Computed values

1. ordered Hg0.5Mg0.25Zn0.25Se (space group Aem2): HSE06 total-energy difference E − E(ordered I-4) -0.393 meV atom⁻¹
2. Bi2S3O10 (space group C2/c), on the lattice of Bi2Se3O10: GGA-PBEsol (remark: doubtful) hole eff. mass (directional harmonic avg.) 4.466 mₑ
3. Pt9Fe2Mn (space group P4/mmm): MACE-MPA-0 (machine-learned potential) (remark: not the ground state) formation energy per atom -0.26 eV/atom
4. C6H21GaN3P (space group Cc): PET-OMAD-S+D3(BJ) (machine-learned potential) modulus of rigidity (Hill average) 3.48 GPa, Young's modulus (Voigt–Reuss–Hill average) 9.04 GPa, polycrystalline Poisson's ratio ν (Hill average) 0.299
5. Ga3ZnCa (space group I-4m2): HSE06 formation energy per atom -0.40 eV/atom
6. AlPdCr4S8 (space group F-43m), spins tetrahedral: LDA maximum local spin moment 2.320 μ_B, total energy with respect to the solution started from parallel spins 39.23 meV per Cr atom
7. C2Br6Zn (space group P21/c), at 2 GPa: HSE06+D3 conduction-band effective mass 0.97 mₑ
8. hexagonal rubidium hexafluoromanganate(IV), no spin: r²SCAN energy relative to the FM-initialized state 3062 meV per Mn atom
9. C6H6BrN (space group P21/m): r2SCAN+D3(BJ) theoretical Eg 3.98 eV
10. Au2Rh2Ca4CN (space group I4/mmm): r2SCAN+SOC theoretical Eg 0.00 eV
11. Sr6AsP2At3 (space group C2/m), -1% uniaxial strain along [100]: r²SCAN (remark: doubtful) conduction-band effective mass 0.45 mₑ
12. Co3U (space group R-3m), +4.5% biaxial strain in the (0001) plane: LDA theoretical Eg 0.00 eV
13. vanadium monoselenide (space group P63/mmc), +2% biaxial strain in the (0001) plane, other dimensions held: r²SCAN (remark: not the ground state) net spin moment 1.50 μB/atom
14. Rh3Ta (space group P63/mmc): SevenNet-0 (machine-learned potential) atomic volume 14.9 Å^3/atom [lab value: Rh3Ta (Pm-3m): volume 14.38 Å³/atom (diffraction)]
15. Cd2HgS2Te (space group I-4m2): HSE06 (remark: doubtful: it includes the strain energy of another functional's geometry) formation energy per atom -0.48 eV/atom
16. ScSb3Se4Te2, two-dimensional crystal, +3% uniaxial strain in its plane, at right angles to a shortest lattice vector: LAK hole eff. mass (directional harmonic avg.) 0.548 mₑ